DFT results

compound & space group & case & measured & theory & remark & result \\
\hline
NaYbS2 & R-3m & - & optical gap = 2.7 eV (roughly, at an unstated temperature, by optical absorption) & HSE03 & 4f levels left out & calculated max. energy gap near E$_F$ 3.068 eV; calculated electronic gap between occupied and empty levels 3.068 eV \\
In$_2$TeSe & P6$_3$mc, no. 186 & 2D sheet, 1 monolayer & - & HSE06 & - & calculated VBM–CBM gap 1.92 eV \\
SrFeNO$_2$ & P4/mmm, no. 123 & - & - & PBE & doubtful & cell length c 3.585 Å \\
Ge$_4$Sn & Imm2, no. 44 & - & - & PBE & - & V/N 26.5 Å^3/atom \\